ZrNbS3Te (space group P3m1) was studied in DFT-LDA, where its density of states within about 0.2 eV of the Fermi level equals 0.757 states/eV per atom.

Within PET-OMAD-S (machine-learned potential), ZrNb2N3 (space group P-3m1) is found to have a volume of 10.9 Å³ per atom.

Within GGA-PBE, ordered Mg0.25Zn0.75O (space group #156) (-1.5% biaxial strain in the (0001) plane) is found to have a hole mass (harmonic mean over directions) of 0.792 m_e, an energy relative to the unstrained cell of 3.872 meV/atom and a mean in-plane stress, positive in tension of -3.256 GPa.

ScSi3 (scandium silicide) (space group #221) was studied in optB86b-vdW (remark: doubtful), where its density of states within about 0.2 eV of the Fermi level equals 0.449 states/eV per atom and its mean Fermi velocity equals 6.962 10⁵ m/s.

ordered Cd0.5Hg0.5ZrS3 (space group #155) was studied in GGA-PBEsol (remark: doubtful), where its hole mass (harmonic mean over directions) equals 0.842 m_e.

Within GGA-PBE, In3BAl2N6 (space group #8) is found to have a density of 5.537 g/cm³, a mean distance to the nearest neighbour of 1.885 Å, a lattice constant a of 12.06 Å, a lattice constant b of 3.269 Å, a lattice constant c of 7.724 Å and a β of the conventional cell of 103.8 °.

Within DFT-LDA, ordered Ge0.25Si0.75O2 (space group #12) (+1% uniaxial strain along [001]) is found to have a lattice constant a of 8.382 Å, a lattice constant b of 5.443 Å, a lattice constant c of 4.264 Å, a density of 4.864 g/cm³, a mean distance to the nearest neighbour of 1.771 Å and a shortest distance from Si to its first shell of neighbours of 1.756 Å.

Within GGA-PBEsol, 2H-CuAlO2 (space group #194) (-1.2% biaxial strain in the (0001) plane) is found to have a static dielectric constant of 9.6. Experimentally, unstrained CuAlO2 (R-3m) has a static permittivity of 9.3 (single crystal, in the basal plane, infrared reflectance and fringe fit).